IrO₄Rh (Cmmm, no. 65) | DFT-PBE | lattice constant a: 6.387 Å | lattice constant b: 6.447 Å | lattice constant c: 3.151 Å
cubic Na₃Sb | DFT-r2SCAN | lattice constant a: 7.441 Å | density: 3.075 g/cm³ | mean distance to the nearest neighbour: 3.222 Å | shortest distance between two atoms: 3.222 Å [experimental value: Na3Sb (Na3As type, P63/mmc): density 2.67 g/cm³]
InTi (P6̄m2, no. 187) | DFT-PBE | lattice constant a: 3.096 Å | lattice constant c: 4.850 Å | density: 6.710 g/cm³ | mean distance to the nearest neighbour: 3.013 Å | shortest distance between two atoms: 3.013 Å
PSi₁₅ (F4̄3m, no. 216) | DFT-r2SCAN | lattice constant a: 10.84 Å
NiAs-type ScTe (P63/mmc), Ti substituting for Sc, under +1% of biaxial strain in the (0001) plane, 1 in 18 | DFT-PBEsol | lattice constant a: 4.083 Å | lattice constant c: 6.835 Å | mean distance from the doped site to its 6 nearest neighbours: 2.860 Å | change in volume per atom: -0.424 %
Ti3AlC (Pm-3m), Pb substituting for Al, 25% Pb | DFT-r2SCAN | lattice constant a: 4.194 Å | mean distance from the doped site to its 12 nearest neighbours: 3.004 Å | change in volume per atom: 1.662 %
ordered Ba₀.₅Sr₀.₅O (C2/m, no. 12), lanthanum replacing strontium, biaxially strained by -3.6% in the (112̄0) plane ({110} in cubic notation), 11.1% replaced by lanthanum | DFT-PBEsol | lattice constant a: 6.278 Å | lattice constant b: 3.839 Å | lattice constant c: 6.308 Å | mean distance from the doped site to its 6 nearest neighbours: 2.458 Å | change in volume per atom: -0.377 %
AlNaSi (P4/nmm, no. 129), at a (001) biaxial strain of +0.75% | DFT-PBEsol | lattice constant a: 4.133 Å | lattice constant c: 7.272 Å [experimental value: unstrained AlNaSi (anti-PbFCl type, tetragonal, P4/nmm): a = 4.122, c = 7.363 Å (XRD)]
B1 PbS, gold replacing lead, Au doping level: 12.5% | DFT-PBE | lattice constant a: 6.008 Å | mean distance from the doped site to its 6 nearest neighbours: 2.950 Å | change in volume per atom: -0.016 %
Ge₂Sr, film, in (112̄0) orientation,, film thickness ~8 Å | DFT-PBE | lattice constant a: 5.166 Å | lattice constant b: 7.238 Å | mean distance to the nearest neighbour: 2.798 Å | height between the outermost atoms: 6.696 Å
B1 CdS, copper replacing cadmium, 1 out of 16 | DFT-PBEsol | lattice constant a: 5.376 Å | mean distance from the doped site to its 6 nearest neighbours: 2.557 Å | change in volume per atom: -0.805 %
TiSiC2 (P3m1), Zr substituting for Ti (site 1 of 2), 1 in 8 | DFT-PBE | lattice constant a: 3.227 Å | lattice constant c: 10.67 Å | mean distance from the doped site to its 4 nearest neighbours: 2.132 Å | change in volume per atom: 1.637 %
GeSb2Se4 (R3m) | rVV10 | lattice constant a: 4.088 Å | lattice constant c: 39.49 Å
ordered ZnSe₀.₅Te₀.₅ (R3m, no. 160), indium replacing zinc (next to 1 Se and 3 Te), 1 out of 14 | DFT-PBE | lattice constant a: 4.262 Å | lattice constant c: 20.88 Å | mean distance from the doped site to its 4 nearest neighbours: 2.781 Å | change in volume per atom: 3.063 %
N₅NbTi₃Zr (I4mm, no. 107), sulfur replacing nitrogen (next to 1 Nb and 5 Ti), S doping level: 10% | DFT-r2SCAN | lattice constant a: 3.068 Å | lattice constant c: 24.65 Å | mean distance from the doped site to its 6 nearest neighbours: 2.578 Å | change in volume per atom: 11.72 %
ordered Cd₀.₂₅Hg₀.₂₅Zn₀.₅Te (I4̄, no. 82), indium replacing mercury, 1 out of 4 | DFT-PBEsol | lattice constant a: 6.332 Å | lattice constant c: 12.49 Å | mean distance from the doped site to its 4 nearest neighbours: 2.905 Å | change in volume per atom: 1.088 %